* SrZnO2 (Pnma, orthorhombic): r²SCAN+rVV10 average volume per atom 13.6 Å^3/atom; vs experimental value: volume 13.90 Å³/atom (diffraction)
* CuTcO4 (I-4, tetragonal), (213) slab: r²SCAN+rVV10 surface formation energy 0.37 J/m²
* BaSeS (C2/m, monoclinic), (001) slab: r²SCAN+rVV10 ionization potential 5.06 eV
* BaPtAl (P213, cubic): r2SCAN meta-GGA average volume per atom 27.3 Å^3/atom
* Si: the Si(001) surface with 4 N and 2 H added, structure 7a9f55: our DFT code (PBEsol) total energy change from the initial state -5.91 eV
* LaIr2Al2 (P4/nmm), (103) surface: DFT (PBE) electron work function 3.92 eV
* moncheite (PtTe2): r²SCAN+D4 theoretical minimum vertical gap of the isolated monolayer minus its band gap 0.55 eV, isolated-layer ionization energy IE (work function if metallic) 4.87 eV, work function difference ΔΦ between the two faces of a free-standing layer 0.00 eV, theoretical band gap increase from bulk to freestanding monolayer 0.80 eV, total magnetic moment per area of an isolated single layer 0 μB per nm²
* Ga2AlAsSe3 (Cm): r²SCAN+rVV10 E_form -0.70 eV/atom
* BaAuP (P63/mmc, hexagonal): r²SCAN+rVV10 surface energy γ of the lowest-energy face in its most stable termination 0.76 J/m², electron work function for the energetically most favorable surface orientation and termination 2.90 eV
* CoRhO2(OH)2 (C2/m, monoclinic): HSE06 hybrid DFT theoretical E_gap 2.90 eV
* Zr-doped MoTe2 (10^19.8 cm⁻³) grown at 800 °C with an anion share of 0.35: VASP (PBEsol) (remark: in holes, at the solubility limit) log10 of the doping limit per cubic centimeter 19.06
* MgMo6S8 (P-1, triclinic): r2SCAN meta-GGA E_form -0.89 eV/atom
* 400 °C-annealed GaSb with a GaAs content of 10% and zinc doping of 10^18.85 cm⁻³ (growth conditions: 400 °C, anion share 0.7, 10^−1 bar hydrogen): HSE (33% exact exchange) defect energies in mass action (remark: an upper limit) log10 of the number of compensating elementary charges per cm³ 12
* BN: monolayer hexagonal BN with 2 B and 2 O added, and 1 N removed, structure 5ade3f: our DFT code (PBEsol) total energy change from the initial state -0.38 eV
* 1×10¹³ cm⁻³ Mg-doped GaP with +0.44% lattice strain: VASP (PBEsol) (remark: the next with an even envelope) energy difference between the ground state and the next level 23.0 meV
* Y7Sn3C2 (I4/mmm, tetragonal): r2SCAN meta-GGA total magnetic moment per atom 0.00 Bohr magnetons per atom
* Sr2SnSe3 (Imm2, orthorhombic): HSE06 hybrid DFT theoretical E_gap 2.30 eV
* Hf2N2Po (Immm, orthorhombic): r²SCAN+rVV10 density 10.07 g/cm3, E_hull (compound itself excluded from the hull) 74 meV atom⁻¹, cohesive energy 6.62 eV/atom
* A-type NiSi2/Si (Pt first, 1/3 Sb in plane 0, doping 2 × 10²⁰ cm⁻³): DFT (PBE) ideal work of separation 2.15 J/m²
* Rb2HgF4 (I4/mmm): rev-vdW-DF2 density 5.07 g/cm3, E_hull (compound itself excluded from the hull) 9 meV atom⁻¹
* LaNiSi2 (Cmcm, orthorhombic), (110) slab: RPBE dissociative adsorption barrier of gas-phase CH4 (RPBE) 0.98 eV, RPBE energy of the CH4 dissociation transition state relative to the gas-phase molecule and clean surface 0.98 eV, RPBE dissociative adsorption energy of CH4 (adjacent fragments) 0.50 eV
* TiC/1.8 nm HfO2/0.4 nm SiO2 (cap plane: 1 Al, O plane: 2 N, contact plane: 4 Al): DFT (PBE) ideal work of separation 6.04 J/m²
* PaAl4 (Cmmm): r2SCAN meta-GGA density 6.05 g/cm3, cohesive energy 4.28 eV/atom, density of states at the Fermi level 0.74 per eV per atom
* Cs2PdCl2F2 (Cmmm, orthorhombic): HSE06 hybrid DFT theoretical smallest valence-to-conduction band separation at the same k-point 3.49 eV
* HgTiN2 (P63/mmc): r2SCAN meta-GGA average volume per atom 13.1 Å^3/atom
* K4FeCrO8 (P21/m): r2SCAN meta-GGA theoretical smallest valence-to-conduction band separation at the same k-point 1.91 eV
* YCI (C2/m, monoclinic): r²SCAN+rVV10 interlayer slip barrier per unit area 0.98 meV Å⁻²
* ThCr2Si2-type LaCo2Si2 (I4/mmm): DFT (PBE) E_form -0.72 eV/atom
* Ru3Au/Ru(0001) under −1% strain at 150 °C and 100 Pa: our DFT code (PBE) (remark: counted from water less hydrogen) energy of adsorbed oxygen -0.18 eV
* H|Ge2Si1|H at −0.7% strain with 15×10¹² electrons per cm²: Quantum ESPRESSO (PBE, charged gate) Stark contribution to the band-gap shift 52 meV, Vg 2.33 V, capacitance equivalent thickness 1.73 nm
* Rh/Ir(111) surface (T = 160 °C, p = 10 Pa): our DFT code (PBE) lowest ΔE for place exchange with the second layer -0.02 eV, O + H activation energy Ea 1.04 eV, barrier to reaction between OH and H 0.81 eV, base-10 logarithm of the cleaning time in seconds -1.44
* LiPtAlSi (F-43m, cubic): r2SCAN meta-GGA density 7.94 g/cm3, E_hull (compound itself excluded from the hull) 146 meV atom⁻¹, cohesive energy 4.49 eV/atom, density of states at the Fermi level 0.11 per eV per atom